Calculated properties

| crystal | space group | system | theory | result | experimental value |
|---|---|---|---|---|---|
| LiGa5S8 | C2 | - | an optimally tuned hybrid (PBE-based, with a spin-orbit correction) | excess of the minimum direct energy gap over E_g as predicted by the optimally tuned hybrid 0.00 eV | - |
| Na3Ba4AgTe3SeF4(010) | Cm | - | r2SCAN+rVV10 | surface energy 0.76 J m⁻² | - |
| ordered Hf0.5Ti0.5Ir3 | Fm-3m | - | r2SCAN meta-GGA | calculated density 19.33 g/cm³; E_hull (compound itself excluded from the hull) 18 meV per atom; E_coh per atom 7.52 eV per atom; total density of states (TDOS) at E_F 0.66 per eV per atom | - |
| Cs2SrCaBr6 | P2_1/c | - | r2SCAN meta-GGA | net spin moment 0.00 μB per atom | - |
| NiCr2Si2O8 | P2_1/c | - | r2SCAN+U | calculated density 4.28 g/cm³; E_hull (compound itself excluded from the hull) 58 meV per atom | - |
| CaMgHf2N4 | R-3m | - | r2SCAN meta-GGA | calculated density 8.19 g/cm³; E_hull (compound itself excluded from the hull) 15 meV per atom; E_coh per atom 6.19 eV per atom | - |
| Sc3SbSe2(10-1) | C2/c | - | r2SCAN meta-GGA | workfunction 3.39 eV | - |
| Ba3CaBe4(CN2)2N4 | P4/nbm | site: Ba2 | an estimate of Ce³⁺'s light (PBEsol ΔSCF and a learned potential's force constants) | predicted Stokes shift ΔS of the Ce³⁺ activator 0.33 eV; estimated spectral width of each of the two luminescence bands of trivalent cerium at room temperature 234 meV | - |
| Co2Ni7 | P-31m | - | r2SCAN meta-GGA | elongation of the crystal's equilibrium form 1; flatness of the Wulff construction 1.07; average surface energy γ_avg of the Wulff particle 2.27 J m⁻²; ΔE_f (5 nm particle) 0.195 eV per atom; sphericity Ψ of the equilibrium particle shape 0.93 | - |
| CdS2 | P2_1/c | - | the study of doping limits (r2SCAN+rVV10, against HSE06's band edges) | n-type doping limit below the conduction band minimum 1.09 eV; p-type doping limit above the VBM -0.76 eV | - |
| Pt3Cu4Zn | P6_3/mmc | - | r2SCAN meta-GGA | calculated density 14.03 g/cm³; E_hull (compound itself excluded from the hull) 78 meV per atom; E_coh per atom 4.46 eV per atom; total density of states (TDOS) at E_F 0.39 per eV per atom | - |
| SrTa2O6 | P4/m | - | HSE06 hybrid DFT | mean atomic volume 13.5 A^3/atom | SrTa2O6 (Pnma): volume 13.12 Å³/atom (diffraction) |